First-principles data

InB3Al2N6 in Cm, monoclinic by PET-MAD-S 1.6 (machine-learned potential) (remark: without LO-TO splitting) => top optical phonon 1308 cm⁻¹
beta-Ga2Se3, -1% (100) biaxial strain by HSE06@PBE => theoretical smallest direct gap 1.803 eV [experiment: unstrained Ga2Se3 (Cc): band gap = 2.28 eV (optical absorption edge)]
Co3NiSi8 in R-3m, rhombohedral by PET-OMAD-S (machine-learned potential) => volume 12.6 Å³ per atom
BaSrTi2O6 in P4/mmm, tetragonal by PBEsol+U => theoretical band gap 2.23 eV [experiment: Ba0.5Sr0.5TiO3 (alloy, Pm-3m): optical gap = 3.05 eV (film, spin-coated at 5500 rpm on Si, annealed at 850 C, Tauc plot from reflectance)]
HfTaAlC in P-3m1, trigonal by DFT-PBE (remark: doubtful: it includes the strain energy of another functional's geometry) => energy of formation -0.64 eV per atom
AuHgSn8 in C222, orthorhombic, under uniaxial strain of -1.6% in the [100] direction by vdW-DF2 (remark: doubtful) => density of states within about 0.2 eV of the Fermi level 0.515 states/eV per atom
Sc4O3Se3 in P2/m, monoclinic, in the Sc4O3S3 lattice by DFT-PBE => theoretical band gap 0.00 eV
PbZnSe2 in R-3m, rhombohedral, -3.6% (0001) biaxial strain by DFT-PBEsol => energy relative to the unstrained cell 18.47 meV/atom, mean in-plane stress, positive in tension -3.671 GPa
TiSi2O6 in C222, orthorhombic by RPBE+U => hole mass (harmonic mean over directions) 2.215 m_e
Re2Cr in P-3m1, trigonal, -2.4% (10-10) biaxial strain by DFT-r2SCAN => density of states within about 0.2 eV of the Fermi level 1.030 states/eV per atom
Au2N3I in R-3m, rhombohedral by DFT-PBEsol => density of states within about 0.4 eV of the Fermi level 0.412 states/eV per atom
LiBe2SiGe in P4/nmm, tetragonal by PET-OMAD-S (machine-learned potential) => elastic constant C44 37.36 GPa
TaNbO5 in Pmc21 by PBE0@PBE => theoretical smallest direct gap 5.337 eV
HfTi3N4 in C2/m, monoclinic by DFT-r2SCAN => lattice constant a 10.10 Å, lattice constant b 3.056 Å, lattice constant c 5.313 Å, density 7.778 g/cm³, mean distance to the nearest neighbour 2.119 Å, β of the conventional cell 99.87 °
Pb5STe4 in I4/mmm, tetragonal, +2% (001) biaxial strain by DFT-PBEsol => lattice constant a 4.585 Å, lattice constant c 31.58 Å, density 7.894 g/cm³, mean distance to the nearest neighbour 3.100 Å, shortest distance from Te to its first shell of neighbours 3.145 Å, longest distance from Te to its first shell of neighbours 3.301 Å
SnSi3C4 in P3m1, trigonal, +0.75% (0001) biaxial strain by PET-MAD-S 1.6 (machine-learned potential) => energy relative to the unstrained cell 1.962 meV/atom, mean in-plane stress, positive in tension 3.559 GPa